Simulation summary

According to DFT (LDA), Au3VSe4 (space group P-43m) has an atomic volume of 25.6 Å³/atom.
According to PET-OMat-S (machine-learned potential), V6AgNi (space group Pm-3) has a formation energy of 0.08 eV atom⁻¹.
At the SevenNet-0 (machine-learned potential) level, PbNbP2O8 (space group C2/m) shows a formation energy of -2.20 eV atom⁻¹.
At the SG4 level, In3NAs2 (space group P3m1) (remark: without LO-TO splitting) shows a highest-frequency Γ mode without LO–TO splitting of 506 1/cm.
According to SevenNet-l3i5 (machine-learned potential), CaWO4 (space group I41/a) (-3% uniaxial strain along [001]) (remark: without LO-TO splitting) has a highest-frequency Γ mode without LO–TO splitting of 851 1/cm. In the lab, unstrained CaWO4 (scheelite, I41/a) shows a highest zone-centre phonon of 912 cm⁻¹ (single crystal, Raman, Ag mode).
According to revTPSS, Ir2Si3 (space group P-3m1) has a formation energy of -0.50 eV atom⁻¹.
According to SevenNet-0 (machine-learned potential), Pd9InSb2 (space group P-3m1) (+6.75% shear strain between [0001] and [1-100]) has a lowest zone-center optical phonon frequency (negative if imaginary) of 25.87 1/cm.
According to r²SCAN+rVV10, In4NAs2Bi (space group R3m) (constrained to the In4NAs2Sb lattice) has a mean density of states in a window of roughly ±0.2 eV centred on EF of 0.134 states/eV per atom.
At the vdW-DF-cx level, Ba2SnBiO6 (space group Fm-3m) shows a mean density of states in a window of roughly ±0.2 eV centred on EF of 0.116 states/eV per atom.
At the HSE06+BSE level, Pb3O4 (space group P21/c) shows a n_BSE(589 nm) of 2.781. When Pb3O4 (P42/mbc) is measured, the refractive index is 2.42 (at 671 nm, mineralogical index in lithium light).
According to DFT-r2SCAN, BaPb2F6 (space group Immm) (at 2.5 GPa) has an atomic volume of 17.5 Å³/atom.
At the DFT-HSE06 level, WVSi4 (space group P4/nmm) shows a calculated Eg of 0.00 eV.